DFT results

DFT (PBEsol) gives HfTiSr<sub>2</sub>O<sub>6</sub> (I4/m, No. 87) (remark: doubtful) a mean electron mass of 0.77 m_e.
HSE03 gives a nanosheet of GaIn<sub>3</sub>S<sub>4</sub> (-0.5% biaxial strain in its plane) (remark: doubtful) an ionization energy of 6.87 eV.
DFT (PBEsol) predicts that BaSb<sub>2</sub>O<sub>6</sub> (barium antimonate) (P-31m, No. 162) (-2.4% biaxial strain in the (11-20) plane) has an energy relative to the unstrained cell of 8.701 meV/atom and a mean in-plane stress, positive in tension of -3.494 GPa.
DFT (r2SCAN) predicts that BaTe<sub>2</sub> (barium ditelluride) (I4/mcm, No. 140) (+1% biaxial strain in the (001) plane) has a mean electron mass of 0.38 m_e.
DFT (r2SCAN) predicts that Ge<sub>9</sub>Si (I-4m2, No. 119) has a lattice constant a of 3.998 Å, a lattice constant c of 28.16 Å, a density of 5.030 g/cm³, a mean distance to the nearest neighbour of 2.441 Å, a shortest distance from Si to its first shell of neighbours of 2.417 Å and a longest distance from Si to its first shell of neighbours of 2.417 Å.
PET-OMat-S (machine-learned potential) gives Fe<sub>8</sub>WHf<sub>3</sub> (P3m1, No. 156) (remark: without LO-TO splitting) a top optical phonon of 335 cm-1.
DFT (PBEsol) gives Al<sub>2</sub>KRbBr<sub>8</sub> (Cmmm, No. 65) an energy of formation of -1.37 eV/atom.
EAM (force field) predicts that Ni<sub>4</sub>PtCo<sub>2</sub>Fe (P4mm, No. 99) has a volume of 11.3 Å³/atom.
PET-OMat-S (machine-learned potential) predicts that Co2PtPd5 (P4/mmm) has a bulk modulus of 157 GPa.
DFT (r2SCAN) gives body-centered cubic tantalum (+4.5% biaxial strain in the (110) plane) a density of states within about 0.2 eV of the Fermi level of 1.391 states/eV per atom, a mean Fermi velocity of 5.554 10⁵ m/s, an energy relative to the unstrained cell of 51.73 meV/atom and a mean in-plane stress, positive in tension of 8.826 GPa.
DFT (PBEsol) gives ZnO (zinc oxide) an elastic constant C33 of 213.9 GPa, an elastic constant C44 of 36.27 GPa, a Poisson's ratio (Hill average) of 0.372, a longitudinal speed of sound in a polycrystal of 5.927 km/s, a transverse speed of sound in a polycrystal of 2.673 km/s and an elastic Debye temperature of 393.6 K. As measured, it has a C33 of 210.9 GPa (single crystal, 300 K), a C44 of 44.1 GPa (zincite, single crystal, 298 K), a Poisson's ratio of 0.351 (ceramic, 298 K, 0.5% porosity), a longitudinal speed of sound of 6400 m/s (hexagonal, point group 6mm, single crystal, extensional mode), a transverse speed of sound of 2.84 km/s (293 K) and a Debye temperature of 415 K.
DFT (PBE) predicts that GeSi<sub>5</sub> (P3m1, No. 156) (-1% biaxial strain in the (0001) plane) has a lattice constant a of 3.848 Å, a lattice constant c of 19.33 Å, a density of 2.855 g/cm³, a mean distance to the nearest neighbour of 2.369 Å, a shortest distance from Ge to its first shell of neighbours of 2.382 Å and a longest distance from Ge to its first shell of neighbours of 2.438 Å.
DFT (PBEsol) predicts that ZnAu<sub>5</sub>Pt<sub>6</sub> (P-6m2, No. 187) (-0.8% biaxial strain in the (10-10) plane) has a lattice constant c of 27.80 Å, a density of 19.75 g/cm³, a mean distance to the nearest neighbour of 2.721 Å, a shortest distance from Pt to its first shell of neighbours of 2.594 Å, a longest distance from Pt to its first shell of neighbours of 2.893 Å and a strain normal to the (10-10) plane of 0.788 %.
rev-vdW-DF2 predicts that WTaSe<sub>4</sub> (P-6m2, No. 187) has a volume of 21.3 Å³/atom.
rSCAN gives a nanosheet of Sn<sub>3</sub>ZrS<sub>8</sub> (+2.4% biaxial strain in its plane) a mean electron mass of 0.41 m_e.
PET-MAD-S 1.6 (machine-learned potential) gives BiCuPd<sub>2</sub> (P-6m2, No. 187) a shear modulus (Hill average) of 14.61 GPa, a Young's modulus (Hill average) of 41.95 GPa, an elastic constant C11 of 114.1 GPa, an elastic constant C12 of 107.5 GPa, an elastic constant C13 of 91.87 GPa and an elastic constant C33 of 176.0 GPa.
DFT (PBEsol) gives ScIn2GaN4 (Cm) (at 7.5 GPa) a volume of 13.5 Å³/atom.
MACE-MPA-0 (machine-learned potential) predicts that Nb<sub>2</sub>TaCN<sub>2</sub> (P-6m2, No. 187) has a bulk modulus of 327 GPa.
DFT (PBEsol) predicts that Bi<sub>4</sub>AsO<sub>4</sub>I (C2/m, No. 12) (+2.25% uniaxial strain along [100]) has a longest distance from O to its first shell of neighbours of 2.399 Å and a mean transverse strain of -0.485 %.
r2SCAN+D3(BJ) predicts that Sn<sub>3</sub>GeSe<sub>8</sub> (P2/m, No. 10) (remark: doubtful: the gap is so narrow that the bands may be inverted) has a mean electron mass of 0.33 m_e.
GW (G0W0@LDA) gives cubic perovskite calcium hafnate a computed band gap of 5.56 eV.
DFT (PBE) gives ZnCdCa<sub>2</sub>S<sub>4</sub> (P4/mmm, No. 123) a shear modulus (Hill average) of 35.65 GPa, a Young's modulus (Hill average) of 90.08 GPa, an elastic constant C11 of 120.8 GPa, an elastic constant C12 of 34.01 GPa, an elastic constant C13 of 35.14 GPa and an elastic constant C33 of 120.5 GPa.
PET-MAD-S 1.6 (machine-learned potential) gives HfSnGeSi3N8 (Pm) (at 1.5 GPa) a volume of 12.4 Å³/atom.
PBE+D3(BJ) gives InSbTe<sub>3</sub> (R3m, No. 160) (-1% uniaxial strain along [11-20]) an energy relative to the unstrained cell of 0.462 meV/atom and a uniaxial stress, positive in tension of -0.466 GPa.
GFN1-xTB (tight binding) predicts that TiSi<sub>3</sub>C<sub>4</sub> (P-4m2, No. 115) has a computed band gap of 0.76 eV.
DFT (PBE) predicts that a nanosheet of GeSb<sub>2</sub>Se<sub>2</sub>Te<sub>2</sub> (remark: doubtful) has an ionization energy of 5.70 eV.
DFT (PBEsol) gives B2 ruthenium aluminide (Pm-3m, No. 221) (+0.5% biaxial strain in the (111) plane) a lattice constant a of 2.983 Å, a density of 8.009 g/cm³, a mean distance to the nearest neighbour of 2.570 Å, a shortest distance from Ru to its first shell of neighbours of 2.570 Å, a longest distance from Ru to its first shell of neighbours of 2.588 Å and a strain normal to the (111) plane of -0.315 %. Measurements on unstrained RuAl (Pm-3m) find a = 2.992 Å (diffraction). Measurements on unstrained RuAl (CsCl type (B2), Pm-3m) find a density of 7.87 g/cm³ (theoretical density).
GFN1-xTB (tight binding) gives 6H-silicon carbide (P6<sub>3</sub>mc, No. 186) (+2% biaxial strain in the (0001) plane) a volume of 11.7 Å³/atom. In experiments on unstrained SiC (6-layer polytype, P63mc), the volume is 10.36 Å³/atom (diffraction).
DFT (PBEsol) predicts that FeSi-type cobalt monosilicide (on the lattice of CoGe) has a lowest optical phonon at the zone centre (negative if imaginary) of 124.5 cm⁻¹.
hybrid DFT (HSE06) predicts that NiAs-type chromium monotelluride (-1% uniaxial strain along [11-20]) has a largest spin moment on one atom of 3.924 μB. In experiments on unstrained CrTe (NiAs type, P63/mmc), the ordered moment is 2.45 μB (for Cr).
DFT (PBEsol) predicts that AgWK<sub>2</sub>I<sub>6</sub> (Fm-3m, No. 225) (on the lattice of K2WAgBr6) has a mean distance to the nearest neighbour of 2.842 Å and a mean distance from the I site to its 2 nearest neighbours of 2.642 Å.
DFT (PBEsol) predicts that ZrCo<sub>2</sub>Si<sub>2</sub> (I4/mmm, No. 139) has a lattice constant a of 3.705 Å, a lattice constant c of 9.581 Å, a density of 6.698 g/cm³ and a mean distance to the nearest neighbour of 2.350 Å.